First-principles data

Zr-Ti-Fe-Al compound ZrTiFeAl3 (R3m, rhombohedral); PBEsol; net moment: 0.2 μB/atom
Ta-Rh-Au-Mn compound TaRhAuMn (I-4m2, tetragonal); r²SCAN; net moment: 0.0 μB/atom
L12 Ni3Co (Pm-3m); r²SCAN; net moment: 1.0 μB/atom; vs experiment: Ni3Co (alloy, Fm-3m): saturation moment per atom = 0.9625 μB (magnetic induction)
CaTiZnGa (F-43m); r2SCAN+SOC; net moment: 0.3 μB/atom
NiWO4 (P2/c), +1.5% biaxial strain in the (010) plane, other dimensions held; optB88-vdW (remark: not the ground state); net moment: 0.3 μB/atom
NiGeO3 (R3c, rhombohedral); r2SCAN50 (remark: not the ground state); net moment: 0.4 μB/atom
LaNiO3 (R-3c); MS0; net moment: 0.2 μB/atom
Ti-Au-Ag compound TiAuAg2 (I4/mmm, tetragonal); LDA; net moment: 0.0 μB/atom
NaFe2IO6 (R3, rhombohedral); r2SCAN+rVV10; net moment: 0.0 μB/atom
Ag2RhCu (P4mm); r2SCAN+SOC; net moment: 0.2 μB/atom
Fe-Pb compound FePb2 (Fmmm, orthorhombic); HSE06; net moment: 0.0 μB/atom
Zr-Ta-Fe compound ZrTaFe2 (P4/mmm, tetragonal); r²SCAN; net moment: 0.3 μB/atom
magnesium vanadium oxide (MgVO3) (Cmcm, orthorhombic), ε_[001] = -2%, uniaxial; AM05; net moment: 0.2 μB/atom
Fe-Pb compound FePb (Cmmm, orthorhombic); LDA; net moment: 1.3 μB/atom
strontium iron oxide (Sr2FeO3) (Immm, orthorhombic); LDA; net moment: 0.4 μB/atom
BiFeB2O6 (R-3, rhombohedral), constrained to the YFeB2O6 lattice; LDA; net moment: 0.5 μB/atom
tin molybdenum selenide (SnMo3Se8) (R-3, rhombohedral); LDA; net moment: 0.2 μB/atom
β-Co2P2O7; mTASK; net moment: 0.5 μB/atom
cobalt platinum fluoride (CoPtF6) (R-3, rhombohedral); r2SCAN+rVV10; net moment: 0.4 μB/atom
Hf-Al-Mn compound HfAl2Mn3 (P4/mmm, tetragonal); PBEsol+SOC; net moment: 1.2 μB/atom
Fe-Ni compound FeNi4 (Immm, orthorhombic), biaxially strained by -1.5% in the (100) plane; PBEsol; net moment: 1.0 μB/atom; vs experiment: unstrained FeNi4 (fcc, Fm-3m): saturation moment per atom = 1 μB (0 K)
BaNi2Ge2O7 (I4/mmm, tetragonal); MS0 (remark: not the ground state); net moment: 0.3 μB/atom
VZr2Se3S3 (P1); HSE12s; net moment: 0.1 μB/atom
titanium zirconium vanadium selenide (TiZrVSe6) (R3, rhombohedral); LDA; net moment: 0.1 μB/atom